Calculated properties

Q: What does r²SCAN give for Cd substituting for Al (site 3 of 3) in LuAl3N4 [P3m1] (16.7% Cd) (remark: doubtful)?
A: The total magnetic moment per cell is 1 μ_B and the max. atomic spin moment ms is 0.662 μ_B.

Experimentally, VIr3 (Pm-3m) has a = 3.81 Å (diffraction).
Q: What does r²SCAN give for VIr3 [Pm-3m]?
A: The length of lattice vector a is 3.810 Å.

Q: What does GGA-PBE give for Ta substituting for Ti in ordered TiGa0.5Al0.5 [Pmmm] (under +1% of biaxial strain in the (001) plane ({100} on the underlying tetragonal axes), 12.5% Ta)?
A: The N(E) within ~0.4 eV of EF is 0.763 states/eV per atom.

Task: estimate the r²SCAN result for the (110) surface of Pb5S4Se [I4/mmm] (5.9 Å film).
Answer: valence band maximum below the vacuum level 4.34 eV

Task: estimate the PET-OMat-S (machine-learned potential) result for a (100) slab of HfVO4 [P2_1] (4.8 Å film) (remark: doubtful).
Answer: surface formation energy 1.08 J/m^2

Task: estimate the HSE06@PBE result for a (001) slab of Li9Bi2Sb [Immm] (14.0 Å film).
Answer: valence band maximum below the vacuum level 4.11 eV

Task: estimate the GGA-PBEsol result for a (010) slab of Ta3CN2 [Amm2] (4.6 Å film).
Answer: workfunction 4.38 eV

Q: What does EAM (force field) give for the (010) surface of TiMoAl6 [C2/m] (7.6 Å film)?
A: The surface formation energy is 1.08 J/m^2.

Task: estimate the HSE06@PBE result for a nanosheet of HfSn3Se8 [P-3m1] (2 layers).
Answer: valence band maximum below the vacuum level 6.42 eV

Task: estimate the GGA-PBE result for a (11-20) slab of Cd3S2Se [P3m1] (6.4 Å film).
Answer: surface formation energy 0.34 J/m^2

Task: estimate the WC result for Al substituting for Ga in InGaAs2 [P3m1] (under -1.5% of biaxial strain in the (0001) plane, 1 in 9).
Answer: calculated HOMO-LUMO energy gap ΔEHL 0.000 eV

Task: estimate the LDA result for a (10-10) slab of 2H-zinc sulfide (6.6 Å film).
Answer: surface formation energy 0.59 J/m^2